DFT results

compound & symmetry & theory & result & experiment \\
\hline
IrMnCrV & #216 & DFT-r2SCAN & net magnetization 0.62 T; spin polarization ratio at the Fermi level 83 % & - \\
C30H14CuF8O4 & #2 & r2SCAN+rVV10 & net magnetization 0.020 T & - \\
NiCrP & #62 & DFT-r2SCAN & net magnetization 0.99 T; spin polarization ratio at the Fermi level 75 % & net moment = 0.272 μB/atom (with 9.7% by weight of a second NiCrP phase, at 4.2 K, from an Arrott plot of magnetisation, on a polycrystal) \\
Zr2CeNa3Te6 & #12 & r2SCAN+rVV10 & net magnetization 0.094 T; spin polarization ratio at the Fermi level 66 % & - \\
AuY3C & #62 & DFT-r2SCAN & net magnetization 0.094 T; spin polarization ratio at the Fermi level 28 % & - \\
C4H4Br2CuN8O6 & #14 & r2SCAN+rVV10 & net magnetization 0.041 T & - \\
Ga3RhTi4 & #123 & DFT-r2SCAN & net magnetization 0.047 T; spin polarization ratio at the Fermi level 9 % & - \\
C7H5FN3S4 & P-421m & r2SCAN+rVV10 & net magnetization 0.048 T & - \\
AuNpP2O8 & #2 & DFT-r2SCAN & net magnetization 0.11 T & - \\
TcCePH & #129 & DFT-r2SCAN & net magnetization 0.18 T; spin polarization ratio at the Fermi level 36 % & - \\
Pt12CoFe6 & #148 & DFT-r2SCAN & net magnetization 1.13 T; spin polarization ratio at the Fermi level -51 % & - \\
In3CuLa12 & #123 & DFT-r2SCAN & net magnetization 0.012 T; spin polarization ratio at the Fermi level 1 % & - \\